1. Lu-substituted wurtzite GaN (8.33% cation-site substitution), (0001) film at 0% biaxial strain, one quasi-random Ga44Lu4N48 cell: r²SCAN+rVV10 (remark: not checked against measurements) a-axis length 3.221 Å, c-axis lattice parameter 5.204 Å
2. YNi4Si in Cmmm, No. 65, with the a axis shorter than b: RPBE unit cell dimension a 5.1278 Å, lattice parameter b 8.2578 Å, c-axis lattice parameter 3.9805 Å
3. layered hexagonal (held flat) AlN with Si on 18.8% of the cation sites and compensating vacancies on 6.25% of the cation sites, stress-free, one quasi-random Al36Si9N48 cell: r2SCAN (remark: not checked against measurements) a-axis length 3.239 Å, c-axis lattice parameter 4.168 Å
4. polar orthorhombic (Pca21) ZrO2 with Te on 3.12% of the cation sites, stress-free, one quasi-random Zr31TeO64 cell: LDA (remark: not checked against measurements) a-axis length 5.224 Å, lattice constant b 5.024 Å, c-axis lattice parameter 5.036 Å
5. ZrO2 (polar orthorhombic, No. 29) doped with In and Nb on 3.12% and 3.12% of the cation sites respectively, stress-free, one quasi-random Zr30InNbO64 cell: HSE06 (remark: not checked against measurements) a-axis length 5.271 Å, lattice constant b 5.053 Å, c-axis lattice parameter 5.082 Å
6. wurtzite AlN with Sb on 25% of the cation sites, stress-free, one quasi-random Al36Sb12N48 cell: LDA (remark: not checked against measurements) a-axis length 3.229 Å, c-axis lattice parameter 5.141 Å
7. Zr-alloyed RP Sr3Ti2O7 (1 Ti → Zr per 2 f.u.), stress-free, space group C2, the ideal Ruddlesden-Popper cell's axes a ≤ b: r²SCAN+rVV10 (remark: not checked against measurements) unit-cell dimension a 3.927 Å, lattice parameter b 3.927 Å, c-axis lattice constant 20.635 Å, volume per formula unit 159.11 Å3, avg. ∠M–X–M (X = anion linking MX₆ octahedra) 171.3 °
8. zinc blende GaN with Hf on 12.5% of the cation sites and compensating vacancies on 4.17% of the cation sites, stress-free, one quasi-random Ga40Hf6N48 cell: PBEsol (remark: not checked against measurements) a-axis length 4.536 Å
9. perovskite-phase SrHfO3 with Ca occupying 4 of the Sr sites in 8 formula units, one quasi-random cell, stress-free, space group Pm, pseudocubic axes a ≤ b ≤ c: r²SCAN+rVV10 (remark: not checked against measurements) unit-cell dimension a 4.024 Å, lattice parameter b 4.027 Å, c-axis lattice constant 4.035 Å, volume per formula unit 65.39 Å3
10. SrHfO3 in its perovskite form, (110) film at 0% biaxial strain, space group P-1, pseudocubic axes a ≤ b: LDA (remark: not checked against measurements) unit-cell dimension a 4.030 Å, lattice parameter b 4.042 Å, c-axis lattice constant 4.037 Å, volume per formula unit 65.75 Å3, avg. ∠M–X–M (X = anion linking MX₆ octahedra) 155.6 °, maximum lattice angle deviation from 90° 0.2 °
11. Ta2Be in I4/mcm: RPBE unit cell dimension a 6.0732 Å, c-axis lattice parameter 4.9356 Å; vs expt.: a = 5.99, c = 4.85 Å (CuAl2 type)
12. ZB AlN:Zn (Zn on 12.5% of cation sites, compensating V_N on 4.17% of N sites), stress-free, one quasi-random Al42Zn6N46 cell: PBEsol (remark: not checked against measurements) a-axis length 4.416 Å
13. Ti-substituted Pca2₁ ZrO2, 12.5% of cation sites, (111) film at 0% biaxial strain, one quasi-random Zr28Ti4O64 cell: r2SCAN (remark: not checked against measurements) a-axis length 5.303 Å, lattice constant b 5.018 Å, c-axis lattice parameter 5.070 Å
14. C40 tantalum disilicide: RPBE unit cell dimension a 4.8282 Å, c-axis lattice parameter 6.6267 Å; vs expt.: a = 4.778, c = 6.558 Å (CrSi2 type)
15. BaCuBi in P63/mmc, No. 194: r2SCAN (remark: without dispersion, so weakly bound layers or chains may lie too far apart) unit cell dimension a 4.718 Å, c-axis lattice parameter 9.618 Å; vs expt.: a = 4.726, c = 9.438 Å (diffraction)
16. Ca-substituted wurtzite ZnO (16.7% cation-site substitution), stress-free, one quasi-random Zn40Ca8O48 cell: r²SCAN+rVV10 (remark: not checked against measurements) a-axis length 3.318 Å, c-axis lattice parameter 5.215 Å